{"compound": "fcc Li", "method": "PET-OMat-S (machine-learned potential)", "bulk elastic modulus [GPa]": 15, "experiment": "Li (phase not stated): bulk modulus 11.6 GPa (measurement temperature between 1 and 300 K)"}
{"compound": "ordered Sc₀.₇₅Al₀.₂₅N", "space_group": "Pmmm", "system": "O_{N} center (site 2 of 3), in-plane biaxial strain of +0.75%, (100) orientation (pseudocubic {110}), 1-in-16 substitution", "method": "DFT (PBEsol)", "lattice parameter a [Å]": 3.073, "cell parameter along the b axis [Å]": 4.450, "lattice parameter c [Å]": 6.210, "average distance from the dopant site to its 6 nearest neighbors [Å]": 2.242, "lattice volume change on a per-atom basis [%]": -0.338}
{"compound": "Li₄H₈O₄Br₃Cl", "space_group": "Pm", "method": "DFT (PBEsol)", "formation enthalpy [eV/atom]": -1.38}
{"compound": "Co₃AlFe₂", "space_group": "P3̄m1", "method": "DFT (LDA)", "net spin moment [Bohr magnetons per atom]": 1.64}
{"compound": "W₂Ga₅(100) slab", "space_group": "P4/mbm", "system": "film 4.5 angstroms in thickness", "method": "r2SCAN+rVV10", "work function Φ [eV]": 4.52}
{"compound": "MoSeTe", "space_group": "R3m", "system": "free-standing 2D crystal, 2-layer", "method": "MACE-MPA-0+D3(BJ) (machine-learned potential)", "cleavage energy [J m-2]": 0.61}
{"compound": "rutile HfO₂(001) slab", "system": "film 6.4 angstroms in thickness", "method": "DFT (PBEsol)", "mean distance to the closest neighbouring atom [Å]": 1.939, "z_max − z_min of the slab's atomic positions [Å]": 4.934, "smallest interatomic separation [Å]": 1.917}
{"compound": "CaSnO3", "space_group": "R-3", "method": "PBEsol+D3", "mean atomic volume [Å^3/atom]": 13.2, "experiment": "volume 13.29 Å³/atom (diffraction)"}
{"compound": "Ti₂TaAl₃", "space_group": "Pmmm", "method": "MACE-MPA-0 (machine-learned potential)", "lowest zone-center optical phonon frequency (negative if imaginary) [cm⁻¹]": 67.02}
{"compound": "BaThBr₆", "space_group": "Pmma", "system": "Sc_{Th} center, substituted fraction x = 1/4", "method": "DFT (r2SCAN)", "remark": "doubtful: it includes the strain energy of another functional's geometry", "substitution energy [eV]": 3.86}
{"compound": "ZrTaC₂(101̄0) slab", "space_group": "R3̄m", "system": "film 5.6 angstroms in thickness", "method": "MACE-MPA-0 (machine-learned potential)", "surface formation energy [J m-2]": 3.32}
{"compound": "δ′-LiAl3", "space_group": "Pm-3m", "method": "PET-MAD-S 1.6 (machine-learned potential)", "formation enthalpy [eV/atom]": -0.08}
{"compound": "ordered Sc₀.₅In₀.₅N", "space_group": "P6̄m2", "system": "Nᵢ× center, calculated in a cell of 32 atoms", "method": "DFT (PBEsol)", "total magnetization of the cell [μB]": 1, "largest local magnetic moment (spin contribution) [μB]": 0.298}
{"compound": "PtGe₂(001) slab", "space_group": "Pnnm", "system": "film 11.7 angstroms in thickness", "method": "DFT (PBEsol)", "D(E) averaged from about 0.2 eV below to about 0.2 eV above EF [states/eV per atom]": 0.482}
{"compound": "W₂MoS₃O₆", "space_group": "Cmmm", "method": "PET-OMAD-S (machine-learned potential)", "Voigt–Reuss–Hill shear modulus [GPa]": 74.30, "Hill-averaged Young's modulus [GPa]": 186.3, "maximum phonon frequency at Γ (simulation cell) [cm⁻¹]": 895.6, "Poisson's ratio (Voigt–Reuss–Hill average)": 0.254, "longitudinal wave speed cL in a polycrystal [km s⁻¹]": 6.716, "isotropic aggregate VS [km s⁻¹]": 3.857}
{"compound": "ordered Mg₀.₇₅Zn₀.₂₅O", "space_group": "P4̄2m", "system": "V_{Zn}× center, (001) biaxial strain ε = -1%, 32-atom cell, relative to the pure elements", "method": "PET-OMat-S+D3(BJ) (machine-learned potential)", "formation enthalpy [eV]": 6.27}
{"compound": "ordered Ga₀.₅Al₁.₅S₃(010) slab", "space_group": "Cm", "system": "film 3.6 angstroms in thickness", "method": "DFT (r2SCAN)", "calculated minimum direct band gap [eV]": 2.069}
{"compound": "TaMoC₂", "space_group": "P6̄m2", "system": "V_{Mo}× center, 36-atom supercell, elemental reference states", "method": "PET-MAD-S 1.6 (machine-learned potential)", "formation enthalpy [eV]": 5.69}
{"compound": "Zr₂VRe₃", "space_group": "P6₃/mmc", "method": "DFT (PBE)", "formation enthalpy [eV/atom]": -0.38}
{"compound": "In6Te3Se2S", "space_group": "Cm", "method": "PBE+D3(BJ)", "mean layer spacing [Å]": 8.419}
{"compound": "ordered Na₂Ba₀.₅Sr₀.₅CdSb₂", "space_group": "Pm", "method": "DFT (PBEsol)", "mean atomic volume [Å^3/atom]": 29.6}
{"compound": "NbP", "space_group": "I41md", "system": "(110) surface, 8.2 Å film", "method": "DFT (PBE)", "remark": "doubtful: it includes the strain energy of another functional's geometry", "surface formation energy [J m-2]": 2.17}
{"compound": "NbAsO5", "space_group": "P4/nmm", "method": "DFT (r2SCAN)", "lattice parameter a [Å]": 6.698}
{"compound": "LiNiSSe(112̄0) slab", "space_group": "P3m1", "system": "film 5.2 angstroms in thickness", "method": "PBE+rVV10L", "D(E) averaged from about 0.2 eV below to about 0.2 eV above EF [states/eV per atom]": 0.708}
{"compound": "NiMoP2", "space_group": "P63/mmc", "system": "neutral Mo-on-P antisite, 32-atom cell, from the pure elements", "method": "DFT (r2SCAN)", "formation enthalpy [eV]": 3.89}
{"compound": "ordered Al₀.₆Ga₀.₄As₀.₆Sb₀.₄", "space_group": "R3m", "method": "MACE-MPA-0 (machine-learned potential)", "second-order elastic constant C44 [GPa]": 24.09, "maximum phonon frequency at Γ (simulation cell) [cm⁻¹]": 338.6, "mixing enthalpy with respect to R3m Ga₅As₃Sb₂ and R3m Al₅As₃Sb₂ [meV/atom]": -0.245}
{"compound": "HfSnGe2O8", "space_group": "P-1", "method": "DFT (LDA)", "formation enthalpy [eV/atom]": -2.49}
{"compound": "ordered Hf₀.₅Ti₀.₅N", "space_group": "P2/m", "system": "V_{N}× center (site 1 of 4), 24-atom supercell, elemental reference states", "method": "DFT (PBE)", "formation enthalpy [eV]": 3.02}
{"compound": "P-Cu₂WS₄", "system": "free-standing 2D crystal, 3-layer", "method": "optB88-vdW", "calculated Eg [eV]": 1.41, "experiment": "bulk Cu2WS4 (I-42m): band gap 2.1 eV (powder, diffuse reflectance)"}
{"compound": "ordered HgSe₀.₅Te₀.₅(112̄0) slab", "space_group": "P3m1", "system": "film 4.6 angstroms in thickness", "method": "DFT (PBE)", "mean distance to the closest neighbouring atom [Å]": 2.653, "z_max − z_min of the slab's atomic positions [Å]": 2.983, "smallest interatomic separation [Å]": 2.602}
{"compound": "Ta₂TiVSe₈", "space_group": "C2/m", "method": "DFT (PBE)", "D(E) averaged from about 0.4 eV below to about 0.4 eV above EF [states/eV per atom]": 0.530, "spin polarisation near the Fermi level [%]": 32.84, "largest local magnetic moment (spin contribution) [μB]": 1.515}
{"compound": "GaAl₆As₇", "space_group": "Cm", "system": "As_{Al}× center (site 3 of 6), calculated in a cell of 42 atoms", "method": "HSE06@PBE", "calculated gap between the highest occupied and lowest unoccupied levels [eV]": 0.680}